Computed values

tetragonal MgSr4S5 in I4/mmm, tetragonal | DD-r2SCANH | theoretical smallest valence-to-conduction band gap at the same k-point 3.916 eV
tetragonal K2GeBr4 in I4/mmm, tetragonal | DFT (r2SCAN) | theoretical smallest valence-to-conduction band gap at the same k-point 1.312 eV
chalcopyrite AgAlSe2 in I-42d, -0.5% biaxial strain in the (001) plane | DD-RSH-CAM | theoretical smallest valence-to-conduction band gap at the same k-point 2.685 eV [lab value: unstrained AgAlSe2 (I-42d): band gap = 2.55 eV]
monoclinic C13H10N4O5 in C2, monoclinic, (010) plane strained biaxially by +3% | HSE06+D3 | theoretical smallest valence-to-conduction band gap at the same k-point 3.110 eV | E_strained − E_unstrained 0.765 meV per atom | ⟨σ∥⟩ (tension positive) 0.794 GPa
C12H10Cl2HgN2O4 in P-1 | r2SCAN+D3(BJ) | theoretical smallest valence-to-conduction band gap at the same k-point 2.491 eV
HfSe3 in P21/m, +1% uniaxial strain along [100] | r2SCAN+D3(BJ) | theoretical smallest valence-to-conduction band gap at the same k-point 0.844 eV
orthorhombic SeOF2 in Pca21, orthorhombic | revTPSS | theoretical smallest valence-to-conduction band gap at the same k-point 4.341 eV
BiAlPAs in Cm | hybrid DFT (HSE06) | theoretical smallest valence-to-conduction band gap at the same k-point 1.105 eV
monoclinic K2TeBr4I2 in C2/m, monoclinic, (010) plane strained biaxially by -2% | DFT-PBEsol | theoretical smallest valence-to-conduction band gap at the same k-point 2.033 eV
trigonal ordered Cd0.5Zn0.5Te in P3m1, trigonal | DFT (LDA) | theoretical smallest valence-to-conduction band gap at the same k-point 0.782 eV
orthorhombic In2Ba2O5 in Ima2, orthorhombic, uniaxial strain ε = -1% along [010] | hybrid DFT (HSE06) | theoretical smallest valence-to-conduction band gap at the same k-point 2.179 eV [lab value: In2Ba2O5 (Ima2): optical gap = 2.94 eV (at an unstated temperature, by diffuse reflectance spectroscopy, on a polycrystal)]
monoclinic SnCaBr4 in C2/m, monoclinic | r2SCAN+rVV10 | theoretical smallest valence-to-conduction band gap at the same k-point 2.913 eV
monoclinic GaInRb2As2O in Cm, monoclinic, under 4 GPa pressure | WC | theoretical smallest valence-to-conduction band gap at the same k-point 1.177 eV
SnInBiTe4, sheet | GW (G0W0 from PBE) | theoretical smallest valence-to-conduction band gap at the same k-point 1.014 eV
rhombohedral ZrTiHfS3Se3 in R3, rhombohedral | TPSS | theoretical smallest valence-to-conduction band gap at the same k-point 0.782 eV
rhombohedral GaS in R-3m, rhombohedral | rev-vdW-DF2 | theoretical smallest valence-to-conduction band gap at the same k-point 1.380 eV [lab value: GaS (3-layer polytype, R-3m): band gap = 2.55 eV (film, room-temperature photoluminescence)]
C10H18Br2N4S2Sn in P-1, -2.4% uniaxial strain along [010] | r2SCAN+rVV10 (remark: doubtful: the cells may differ in a second way, such as a distortion that only some of them made, so their differences needn't come from the stated change) | theoretical smallest valence-to-conduction band gap at the same k-point 3.778 eV
CuAlTe2 in Pm | DFT (LDA) | theoretical smallest valence-to-conduction band gap at the same k-point 0.676 eV [lab value: CuAlTe2 (I-42d): band gap = 2.06 eV]
trigonal Sb2Te3 in P-3m1, trigonal, uniaxial strain ε = +2% along [1-100] | GW (G0W0 from r2SCAN) (remark: doubtful) | theoretical smallest valence-to-conduction band gap at the same k-point 0.553 eV
rhombohedral C4Cl3CoO4Si in R3, rhombohedral, +1.5% [11-20] uniaxial strain, lateral dimensions fixed | HSE06+D3 | theoretical smallest valence-to-conduction band gap at the same k-point 5.443 eV | E_strained − E_unstrained -0.070 meV per atom | uniaxial stress σ (positive in tension) 0.173 GPa
tetragonal NaClF in I4/mmm, tetragonal, (110) plane strained biaxially by -1.6% | SCAN0 (remark: doubtful: the cell may not be fully relaxed) | theoretical smallest valence-to-conduction band gap at the same k-point 4.883 eV
K4Au2PBi in Amm2, -2% uniaxial strain along [100] | hybrid DFT (HSE06) | theoretical smallest valence-to-conduction band gap at the same k-point 1.587 eV | hole effective mass (harmonic mean over directions) 1.150 m_e | E_strained − E_unstrained 0.461 meV per atom | uniaxial stress σ (positive in tension) -0.201 GPa
GaSbO4 in Pnc2 | hybrid DFT (HSE06) | theoretical smallest valence-to-conduction band gap at the same k-point 3.147 eV
zircon-type VScO4, (001) plane strained biaxially by +2% | hybrid DFT (HSE06) | theoretical smallest valence-to-conduction band gap at the same k-point 4.287 eV | E_strained − E_unstrained 7.106 meV per atom | ⟨σ∥⟩ (tension positive) 4.932 GPa [lab value: unstrained VScO4 (I41/amd): optical gap = 3.49 eV (77 K, lowest band of the luminescence excitation spectrum)]